Simulation summary

AlCsO₂ [No. 227]
functional: DFT-r2SCAN
shear modulus: 53 GPa
Young's modulus: 137 GPa

double perovskite La₂LiSbO₆
functional: DFT-r2SCAN
volume: 12.9 Å³/atom
experiment: volume 12.81 Å³/atom (diffraction)

Sc₂O₂S [No. 194]
functional: G0W0 from HSE06
least direct gap by G0W0 from HSE06: 4.55 eV
excess of the least direct gap over the band gap by G0W0 from HSE06: 0.41 eV

SnAsSe [No. 12]
functional: r2SCAN+rVV10
magnetic moment: 0.00 μB/atom

Heusler MnCo₂Si [No. 225]
functional: DFT-r2SCAN
formation energy: -0.49 eV/atom
experiment: formation enthalpy -169 kJ/mol (at 298 K, by direct synthesis calorimetry)

AgBC₄N₄ [No. 215]
functional: DFT-HSE06
calculated least direct gap: 6.21 eV
density: 1.91 g/cm³
energy above competing phases: 583 meV/atom
experiment: density 1.964 g/cm³ (cubic, X-ray density)

Ag₂BaCl₆ [No. 71]
functional: DFT-HSE06
calculated band gap: 0.00 eV

Al₃Mn₄Ti₂ [No. 164], (022̄3) face
functional: DFT-r2SCAN
work function: 3.69 eV

FeMn₂ [No. 139], (001) face
functional: DFT-r2SCAN
surface energy: 1.80 J/m2

ZrP₂Se₆ [No. 146]
functional: derived from DFT (r2SCAN)
band gap of the r2SCAN run from which G0W0 starts: 1.94 eV

CaK₂P₂O₆ [No. 12]
functional: DFT-r2SCAN
formation energy: -2.66 eV/atom

Ta₃ZrN₆ [No. 11], double counting: following, bands: r2scan, kelvin: 600
functional: r2SCAN+DMFT at 600 K, paramagnetic
paramagnet's gap by DMFT: 0.0 eV
mass enhancement by DMFT: 1.03
electronic heat capacity coefficient γ by DMFT, per formula unit: 3.0 mJ/(mol K²)
lasting local moment by DMFT: 0.06 μB
instantaneous local moment by DMFT: 1.452 μB

IrSr₃N₃ [No. 176], (123̄0) face
functional: DFT-r2SCAN
surface energy: 0.70 J/m2

tetragonal Mn2B [I4/mcm]
functional: DFT-r2SCAN
shear modulus: 175 GPa
Young's modulus: 414 GPa

ordered Mg₀.₅Hg₀.₅Te [No. 160]
functional: DFT-HSE06
calculated band gap: 1.03 eV

Nb₃B₂ [No. 127], (301) face
functional: DFT-r2SCAN
work function: 3.96 eV
experiment: Nb3B2 (P4/mbm): work function 3.37 eV (298 K)

Fe5Ga3Ge2 [Cmcm], (112) surface
functional: DFT-r2SCAN
surface energy: 1.52 J/m2

ordered ZnTe₀.₅Se₀.₅ [No. 160]
functional: DFT-HSE06
calculated band gap: 1.51 eV
experiment: ZnTe0.5Se0.5 (alloy, F-43m): band gap 2.12 eV

K3AuSn4 [Pmmn]
functional: DFT-r2SCAN
density: 4.41 g/cm³
energy above competing phases: -41 meV/atom
cohesive energy: 2.74 eV/atom

Pt₃Si [No. 12]
functional: DFT-r2SCAN
formation energy: -0.53 eV/atom
experiment: Pt3Si (phase not stated): formation enthalpy -211 kJ/mol (298 K)

Al₉Fe₂ [No. 14], (102̄) face
functional: DFT-r2SCAN
work function: 4.13 eV

VO₂ [No. 2]
functional: DFT-HSE06
calculated band gap: 1.78 eV
experiment: band gap 0.6 eV (infrared micro-reflectance and micro-ellipsometry)

NaSbI4 [P2/c]
functional: diffusion Monte Carlo on cohesion (with LDA's fixed nodes)
cohesive energy by diffusion Monte Carlo: 2.24 eV per atom

Hg3TeSe2 [Cc]
functional: r2SCAN+rVV10
calculated band gap: 0.00 eV